Computed values

When CSe2 (P42/mnm) is calculated with HSE06, the calculated direct band gap is 2.937 eV.
We ran PET-OMat-S (machine-learned potential) on MnFe₂In intermetallic (P4/mmm, no. 123) and found that its C44 is 73.53 GPa and its isotropic Poisson ratio (VRH) is 0.308.
When bromoform (CHBr₃) (P6₃, no. 173) is calculated with MVS, the me* is 1.51 m_e.
We ran r²SCAN on K2PdBr3Cl (Amm2) and found that its onset energy of strong light absorption (abs. coeff. 10/μm) is 3.084 eV, its reflectance R at λ = 589 nm is 11.56 %, its n(589 nm) is 2.030, its Im(ñ) at 589 nm is 0.012, its n(193 nm) is 1.677 and its Im(ñ) at 193 nm is 0.271.
We ran GAM on the lead mercury sulfide Pb₃Hg₅S₈ (P3m1, no. 156) (remark: doubtful: it includes the strain energy of another functional's geometry) and found that its ΔHf is -0.1 eV per atom.
When zirconium molybdate (P3̄m1, no. 164) (P = 4.5 GPa) is calculated with HSE06+BSE, the EB of the lowest-lying direct exciton is 0.850 eV, the energy of the first bright exciton is 3.713 eV and the refractive index at 589 nm including excitonic effects is 2.351.
When Sc₃Pt₂Ag intermetallic (P4/mmm, no. 123) is calculated with MACE-MPA-0 (machine-learned potential), the ΔHf is -0.9 eV per atom.
We ran PBEsol on Zr8Ru3Pd (P4/mmm) (remark: without LO-TO splitting) and found that its top zone-centre optical mode is 239 cm⁻¹.
When MnAu3Mg (P21/m) is calculated with HISS, the calculated band gap is 0.0 eV.
When C₈H₄P₂ (P2₁/c, no. 14) is calculated with HSE06+D3 (remark: doubtful), the me* is 1.35 m_e.
We ran PBEsol+DMFT on the niobium tin platinum sulfide NbSnPtS₆ (P3m1, no. 156) (P = 2 GPa) and found that its largest paramagnetic-state d-shell local moment at long times is 0.228 Bohr magnetons, its largest instantaneous d-shell magnetic moment is 1.681 Bohr magnetons and its quasi-particle mass in units of the bare band mass is 1.159.
We ran r²SCAN on Nb₄Mo₃Ni₂ intermetallic (P3̄m1, no. 164) and found that its average volume per atom is 16 Å3/atom.
We ran LDA on Pd2In3 (P-3m1) (remark: doubtful: it includes the strain energy of another functional's geometry) and found that its ΔHf is -0.5 eV per atom. Experiment gives Pd2In3 (P-3m1) a formation enthalpy of -285 kJ/mol (300 K, high-temperature direct drop calorimetry).
When the gold silver oxide AuAgO₂ (R3̄m, no. 166) is calculated with LDA, the DOS within ~0.2 eV of EF is 0.464 states/eV per atom and the avg. Fermi velocity vF is 3.128 10⁵ m/s.
We ran HSE06 on Ru₃RhCo₆ intermetallic (P3m1, no. 156) ([11̄00] axis strained uniaxially by +4.5%) and found that its net magnetization is 1.5 μB per atom.
When the tin platinum telluride Sn₂PtTe₆ (P3̄m1, no. 164) is calculated with BEEF-vdW, the ΔHf is -0.2 eV per atom.
We ran HSE06 on the barium yttrium manganese phosphide BaYMn₄P₄ (P4/mmm, no. 123) (P = 3 GPa) and found that its net magnetization is 1.7 μB per atom.
When bismuth ferrite (R3m, no. 160) is calculated with r²SCAN, the max. atomic spin moment ms is 4.152 Bohr magnetons. In the lab, BiFeO3 (R3c) shows an ordered moment of 3.75 μB (for Fe).
When Pb₆S₂SeTe₃ (C2/m, no. 12) (-0.75% biaxial strain parallel to (001)) is calculated with WC, the average volume per atom is 30 Å3/atom.
We ran MACE-MPA-0 (machine-learned potential) on the chromium silicide Cr₇Si (Pm3̄, no. 200) and found that its ΔHf is -0.1 eV per atom.
When the calcium zinc silicide CaZn₂Si₂ (I4/mmm, no. 139) is calculated with HSE06, the DOS within ~0.2 eV of EF is 0.140 states/eV per atom.
When Al₅GaP₅As (Pmm2, no. 25) (sheared by +4.5% between the [001] and [010] axes) is calculated with PBEsol, the hole effective mass mh* harmonically averaged over directions is 0.315 m_e, the E_strained − E_unstrained is 7.699 meV atom⁻¹ and the σ_shear is 2.637 GPa.
We ran r²SCAN on Zr2NiS4 (Cm) (-1.5% uniaxial strain along [010]) and found that its average volume per atom is 19 Å3/atom.
When germania (C2/m, no. 12) is calculated with optPBE-vdW, the ΔHf is -1.6 eV per atom. Measurements on GeO2 (phase not stated) find a formation enthalpy of -538 kJ/mol (298 K).